Calculated properties

ZnZr₅Sb₃ (P6₃/mcm) | r²SCAN | mass per unit volume 7.80 g/cc | formation energy ΔE_cp relative to the most competing phases -65 meV per atom | cohesive energy (E_coh) 4.99 eV/atom | N(E_F) 0.42 per eV per atom
MoNi₆O₈ (Fm-3m) | r²SCAN+U | max. atomic moment 1.67 μB | saturation magnetic polarisation J_s 0.16 T | min(E_non-FM) − E_FM -86 meV per magnetic atom
BeNb₂Hf₄P (C2) | r²SCAN | magnetic moment per atom 0.00 μB/atom
Al₂TiSi (P4/nmm) | GGA-PBE | shear modulus μ 68 GPa | Young's modulus E 169 GPa
RbMnF6 (P-1) | r²SCAN+U (remark: the magnetic order is undecided) | max. atomic moment 1.86 μB | saturation magnetic polarisation J_s 0.20 T | min(E_non-FM) − E_FM 1 meV per magnetic atom
GaMnSr₂O₅ (Pmn2₁) | r²SCAN | mass per unit volume 5.10 g/cc | formation energy ΔE_cp relative to the most competing phases 107 meV per atom | cohesive energy (E_coh) 5.16 eV/atom
Ti₃Se₄ (P6₃/m) | PBEsol+DMFT at 600 K with a fixed double counting | magnetic-ion contribution to the states at the poorer edge of the DMFT gap (0 if there is no gap or a wide band sets it) 0.0 %
CrO₂ (Pmmn) | GGA-PBE | magnetic moment per atom 0.67 μB/atom; vs lab value: CrO2 (rutile, P42/mnm): saturation moment per atom = 0.67 μB (0 K)
HgPo (Fm-3m) | r²SCAN+rVV10 | formation energy 0.01 eV/atom
VMgHO₂ (P4/mmm) | r²SCAN | magnetic moment per atom 0.00 μB/atom
NaCrGe2O6 (C2/c) | r²SCAN+rVV10 (remark: the magnetic order is undecided) | magnetic moment per atom 0.30 μB/atom
CaZnC₂O₆ (R-3) | HSE06 | computed energy gap 6.13 eV
Li₂KAs (Pmmn) | HSE06 | computed energy gap 1.37 eV
Th₃ZnP₂N₈ (P-3) | r²SCAN | mass per unit volume 8.97 g/cc | cohesive energy (E_coh) 5.92 eV/atom
Fe₃Li₄O₈ (P4₁32) | r²SCAN+U | max. atomic moment 3.33 μB | saturation magnetic polarisation J_s 0.00 T | min(E_non-FM) − E_FM -10 meV per magnetic atom
Ca5Sn3 (I4/mcm) | r²SCAN | formation energy -0.76 eV/atom
VTa₄C₅ (C2/m) | r²SCAN+rVV10 | atomic volume 10.8 Å³ per atom
Fe₄MnKRbO₉ (Cmcm) | r²SCAN+U | magnetic moment per atom 0.00 μB/atom
rocksalt BaSe (Fm-3m) | r²SCAN | bulk modulus B 39 GPa; vs lab value: bulk modulus = 43.4 GPa
ZrCaO₃ (R-3c) | HSE06 | magnetic moment per atom 0.00 μB/atom
Fe₂Sr₃O₄Cl₂ (I4/mmm) | r²SCAN+U | magnetic moment per atom 0.00 μB/atom
VO2 (P21/c) | r²SCAN+U | atomic volume 11.0 Å³ per atom; vs lab value: volume = 9.84 Å³/atom (diffraction)
FeBaO₃ (R3m) | r²SCAN | formation energy -2.25 eV/atom
U₂N₂Te (I4/mmm) | r²SCAN | atomic volume 19.5 Å³ per atom; vs lab value: volume = 19.73 Å³/atom (diffraction)
ClO₂F (Cc) | r²SCAN | formation energy -0.25 eV/atom
ReBaO₃ (C2/m) | r²SCAN | mass per unit volume 7.19 g/cc | formation energy ΔE_cp relative to the most competing phases -15 meV per atom | cohesive energy (E_coh) 5.98 eV/atom
TiAlCsO₄ (F-43m) | GGA-PBEsol | formation energy -2.84 eV/atom
BiTlNa₂ (Fm-3m) | r²SCAN | shear modulus μ 19.6 GPa | Young's modulus E 47 GPa
BeAl2GeO6 (P21) | r²SCAN | mass per unit volume 4.50 g/cc | cohesive energy (E_coh) 5.98 eV/atom
CaLuPd6Ge (R3m) | r²SCAN | atomic volume 17.7 Å³ per atom
KH₂SCl (Pmma) | derived from G0W0 with the Bethe-Salpeter equation (from r²SCAN) | computed absolute difference between the optical band gap and 3.9 eV 1.82 eV
Fe₂Ti₃H₂ (I4/mmm), double counting: fixed, kelvin: 600 | PBEsol+DMFT at 600 K with a fixed double counting, paramagnetic | DMFT bandgap E_g in the PM phase 0.0 eV | m*/m_DFT from DMFT 1.2 | γ per formula unit (DMFT) 3.4 mJ/(mol K²) | largest screened local moment along one axis from paramagnetic DMFT 0.0 μB | largest DMFT instantaneous on-site magnetic moment (z component) 1.69 μB